Calculated properties

When Hg substituting for In (site 1 of 7) in Ti5In11 (P4mm) (1 in 22) is calculated with DFT-PBEsol, the DOS near E<sub>F</sub> (about ±0.4 eV) is 0.581 states/eV per atom.

We ran DFT-r2SCAN on a niobium substitutional on hafnium (NbHf) (site 1 of 2) in hexagonal AsC<sub>2</sub>Hf<sub>4</sub>Sb (P-6m2) (1-in-16 replacement) (remark: doubtful) and found that its cell length c is 13.08 Å.

We ran GAM on the (010) orthorhombic Hf<sub>5</sub>Ru<sub>6</sub>Zr surface (Cmmm) (6.8 Å thin film) (remark: doubtful: it includes the strain energy of another functional's geometry) and found that its E<sub>surf</sub> is 2.7 J/m2.

When Cs2Li3GaO4 (Ibam) is calculated with DFT-HSE06, the computed largest energy gap near the Fermi level is 5.493 eV and the computed highest occupied to lowest unoccupied eigenvalue gap is 5.493 eV.

We ran DFT-PBEsol on tetragonal Ag<sub>4</sub>Al<sub>3</sub>Sr<sub>2</sub>Zn (P-4m2) and found that its DOS near E<sub>F</sub> (about ±0.4 eV) is 0.540 states/eV per atom.

We ran PET-MAD-S 1.6 (machine-learned potential) on orthorhombic Ge<sub>5</sub>Sc<sub>10</sub>Ta (Amm2) (intermediate pair) and found that its energy change ΔE on forming the pair from isolated defects is 0.410 eV.

When the (010) surface of Fe3Ni4 (Immm) (8.8 Å film) is calculated with DFT-r2SCAN, the mean nearest-neighbour (NN) spacing is 2.452 Å, the geometric slab thickness excluding atomic radii is 7.122 Å and the minimum nearest-neighbour distance is 2.418 Å.

When the (100) monoclinic Bi<sub>2</sub>F<sub>8</sub>Fe surface (C2/m) (9.3 Å thin film) is calculated with HISS, the valence band maximum below the vacuum level is 5.7 eV.

We ran DFT (LDA) on the (110) cubic AgBiIn surface (F-43m) (7.2 Å thin film) and found that its work function is 4.6 eV.

When a neutral hydrogen interstitial defect (H<sub>i</sub>) in hexagonal AgCu<sub>6</sub>In (P-6m2) (24-atom supercell) is calculated with DFT-r2SCAN, the DOS near E<sub>F</sub> (about ±0.4 eV) is 0.241 states/eV per atom.

We ran DFT-r2SCAN on a neutral S vacancy (site 1 of 2) in Cd2SSe (P-1) (36-atom cell) and found that its average nearest-neighbor outward relaxation at the defect site is 0.157 Å and its maximum change in position of a host atom is 0.200 Å.

When CaB2SnO6 (R-3) is measured, the volume is 10.96 Å³/atom (diffraction). When CaB2SnO6 (R-3) is calculated with HISS, the mean atomic volume is 11 Å3/atom.